{"formula": "PdPtSc₂", "sg": "Fm3̄m, cubic", "xc": "r²SCAN+SOC", "remark": "doubtful: it includes the strain energy of another functional's geometry", "ΔHf [eV/atom]": -1.14}
{"formula": "NbZr₂Te₆", "sg": "C2/m, monoclinic", "xc": "DFT-r2SCAN", "remark": "doubtful: it includes the strain energy of another functional's geometry", "ΔHf [eV/atom]": -0.85}
{"formula": "MgPdGa", "sg": "P-62m", "xc": "DFT-HSE06", "remark": "doubtful: it includes the strain energy of another functional's geometry", "ΔHf [eV/atom]": -0.68}
{"formula": "CuPd₂Zr", "sg": "I4/mmm, tetragonal", "xc": "PET-MAD-S 1.6 (machine-learned potential)", "ΔHf [eV/atom]": -0.63}
{"formula": "ordered Mg₀.₁₂₅Cd₀.₅Zn₀.₃₇₅S", "sg": "Cm, monoclinic", "xc": "DFT-PBEsol", "ΔHf [eV/atom]": -0.79}
{"formula": "Zn₂TlRbSb₂", "sg": "P3̄m1, trigonal", "xc": "DFT-r2SCAN", "ΔHf [eV/atom]": -0.29}
{"formula": "TaScC₂", "sg": "Pmmn, orthorhombic", "xc": "PET-MAD-S 1.6 (machine-learned potential)", "ΔHf [eV/atom]": -0.82}
{"formula": "Al₃CuPd₂", "sg": "P4/mmm, tetragonal", "xc": "rev-vdW-DF2", "remark": "doubtful: it includes the strain energy of another functional's geometry", "ΔHf [eV/atom]": -0.65}
{"formula": "SrCo2Sb2", "sg": "I4/mmm", "xc": "DFT-r2SCAN", "ΔHf [eV/atom]": -0.36}
{"formula": "PdPtSi₂", "sg": "P2₁/m, monoclinic", "xc": "DFT-r2SCAN", "ΔHf [eV/atom]": -0.62}
{"formula": "Sb₂SSe₂", "sg": "R3̄m, rhombohedral", "xc": "rev-vdW-DF2", "ΔHf [eV/atom]": -0.31}
{"formula": "InGa4PSb4", "sg": "R3m", "xc": "PET-OMat-S (machine-learned potential)", "ΔHf [eV/atom]": -0.11}
{"formula": "β-V₂O₅", "lab value": "V2O5 (Pmmn): formation enthalpy -373 kcal/mol (298 K)", "xc": "MS1", "remark": "doubtful: it includes the strain energy of another functional's geometry", "ΔHf [eV/atom]": -2.30}
{"formula": "SiO₂", "sg": "C2/m, monoclinic", "lab value": "SiO2 (P3221): formation enthalpy -910.6 kJ/mol (298.15 K, CODATA key value)", "xc": "MS2", "remark": "doubtful: it includes the strain energy of another functional's geometry", "ΔHf [eV/atom]": -2.57}
{"formula": "Sr2Pd2Si3Ge3", "sg": "C2", "xc": "DFT-PBEsol", "ΔHf [eV/atom]": -0.60}
{"formula": "Cu₂PtFe", "sg": "P4mm, tetragonal", "xc": "MACE-MPA-0 (machine-learned potential)", "ΔHf [eV/atom]": -0.06}
{"formula": "GaIr₂YCa", "sg": "Imm2, orthorhombic", "xc": "DFT-HSE06", "remark": "doubtful: it includes the strain energy of another functional's geometry", "ΔHf [eV/atom]": -0.79}
{"formula": "ordered PbSr₀.₅Ca₀.₅Te₂", "sg": "P2/m, monoclinic", "xc": "DFT-PBEsol", "ΔHf [eV/atom]": -0.99}
{"formula": "NbP₂", "sg": "C2/m, monoclinic", "xc": "DFT-r2SCAN", "ΔHf [eV/atom]": -0.77}
{"formula": "Ni₂Pt₄Co₃", "sg": "C2/m, monoclinic", "xc": "MACE-MPA-0 (machine-learned potential)", "ΔHf [eV/atom]": -0.09}
{"formula": "AlCdSbS", "sg": "R3m, rhombohedral", "xc": "r²SCAN+SOC", "remark": "doubtful: it includes the strain energy of another functional's geometry", "ΔHf [eV/atom]": -0.59}
{"formula": "Cs3Rb2CuSb2", "sg": "R-3m", "xc": "r²SCAN+D3(BJ)", "remark": "doubtful: it includes the strain energy of another functional's geometry", "ΔHf [eV/atom]": -0.50}
{"formula": "Mo₂V", "sg": "Cmcm, orthorhombic", "xc": "DFT-HSE06", "remark": "doubtful: it includes the strain energy of another functional's geometry", "ΔHf [eV/atom]": -0.14}
{"formula": "AlGa₂Ni₃", "sg": "P3̄m1, trigonal", "xc": "DFT-PBEsol", "ΔHf [eV/atom]": -0.50}